Computed values

Task: estimate the rVV10 result for Nb3 S4 Se4 Ti1 in P3m1, No. 156 (P = 6 GPa).
Answer: DOS within ~0.4 eV of E_F 0.599 states/eV per atom, spin polarization around the Fermi energy -1.87 % and maximum local spin moment 0.238 Bohr magnetons

Task: estimate the PBEsol result for LaGeTeO6 in P312.
Answer: cell volume per atom 13.6 Å³ per atom

Task: estimate the r2SCAN+rVV10+SOC result for C4H12F4O2Te2Ge2 in P-1 (at 4.5 GPa).
Answer: electron effective mass m* 0.72 m₀

Q: What does HSE06 give for Hf1 Na1 Te4 Ti1 in Cm, No. 8 (at the lattice parameters of NaCrHfTe4)?
A: The maximum local spin moment is 0.946 Bohr magnetons.

Task: estimate the r2SCAN result for Hg5 Mg2 S5 Se2 in Cm, No. 8.
Answer: formation energy -0.60 eV per atom

Q: What does MACE-MPA-0 (machine-learned potential) give for O1 Sc4 Zr1 in C2/c, No. 15?
A: The cell volume per atom is 19.8 Å³ per atom.

Task: estimate the r2SCAN result for VCrFe4Pt18 in I4/mmm (-1.6% biaxial strain in the (001) plane) (remark: not the ground state).
Answer: cell volume per atom 14.5 Å³ per atom

Q: What does r2SCAN give for Mg2 Pd3 Pt9 Sc2 in Fmm2, No. 42?
A: The DOS within ~0.4 eV of E_F is 0.745 states/eV per atom and the energy relative to the I4/mmm ordering is -0.220 meV/atom.

Task: estimate the PBEsol result for Al1 Lu1 Si2 in P-3m1, No. 164 (remark: without LO-TO splitting).
Answer: highest phonon wavenumber at q = 0 (without LO–TO splitting) 403 cm^-1

Task: estimate the SCAN result for Fe2 Pt1 V3 in P3m1, No. 156 (remark: doubtful).
Answer: net magnetization 0.38 μ_B/atom

Task: estimate the PBEsol+DMFT result for CrSCl in Pmmn (+1% biaxial strain in the (001) plane).
Answer: largest paramagnetic-state d-shell local moment at long times 3.130 Bohr magnetons and largest instantaneous d-shell moment m_inst 3.327 Bohr magnetons

Q: What does PET-OMAD-S (machine-learned potential) give for S5 Se2 Te1 Zn8 in P3m1, No. 156 (biaxially strained by -0.75% in the (0001) plane)?
A: The strain-induced change in total energy is 1.035 meV/atom and the mean in-plane stress σ_∥ (positive = tensile) is -1.066 GPa.

Task: estimate the PBEsol result for MnPd8 in I4/mmm (-1.5% biaxial strain in the (110) plane, other dimensions held).
Answer: DOS within ~0.2 eV of E_F 1.392 states/eV per atom, spin polarization around the Fermi energy 16.99 %, maximum local spin moment 3.793 Bohr magnetons, strain-induced change in total energy 8.661 meV/atom and mean in-plane stress σ_∥ (positive = tensile) -6.679 GPa

Task: estimate the RPA@r2SCAN result for V5 W2 in R-3m, No. 166.
Answer: formation energy -0.04 eV per atom

Task: estimate the PET-OMat-S (machine-learned potential) result for Ca2GeTe4 in P21/m.
Answer: formation energy -0.83 eV per atom

Task: estimate the r2SCAN result for Al1 Mo4 N2 Ru1 in P-6m2, No. 187 (uniaxial strain ε = -0.5% along [11-20]).
Answer: cell volume per atom 12.6 Å³ per atom

Q: What does PBEsol give for Co1 Ga2 Mg1 Sr1 in P4/mmm, No. 123 (spin polarisation off)?
A: The relative energy (reference: run with ferromagnetic initial moments) is 0.00 meV per Co atom.

Task: estimate the rMS-RPBEl result for CaScSb2 in I4/mmm.
Answer: DOS within ~0.2 eV of E_F 0.721 states/eV per atom

Task: estimate the PBEsol result for Cs1 Ga1 O2 in Fd-3m, No. 227.
Answer: computed band gap 3.03 eV

Q: What does HSE06 give for Cs2 Pb1 Se6 Sn1 in P1, No. 1 (biaxially strained by +1% in the (001) plane) (remark: doubtful: it relaxed to a cell whose proportions differ from the given one's by over 8%)?
A: The computed E_g^dir is 1.500 eV, the hole eff. mass (directional harmonic avg.) is 1.983 m₀, the strain-induced change in total energy is 0.483 meV/atom and the mean in-plane stress σ_∥ (positive = tensile) is 0.215 GPa.

Task: estimate the LDA+U result for Co1 Cr1 Cu2 O4 in P-3m1, No. 164 (++− spin pattern).
Answer: net magnetization 0.12 μ_B/atom

Q: What does HSE06+D3(BJ) give for NbTiMoS6 in P3m1 (+2% biaxial strain in the (0001) plane)?
A: The computed band gap is 0.00 eV.

In the lab, ZnSnAs2 (I-42d) shows a volume of 25.04 Å³/atom (diffraction).
Task: estimate the PBEsol result for ZnSnAs2 (zinc tin arsenide) in Ama2, No. 40.
Answer: cell volume per atom 25.1 Å³ per atom

Q: What does SCAN give for Cd3 S1 Se3 Sn1 in I4mm, No. 107 (remark: doubtful: it includes the strain energy of another functional's geometry)?
A: The formation energy is -0.54 eV per atom.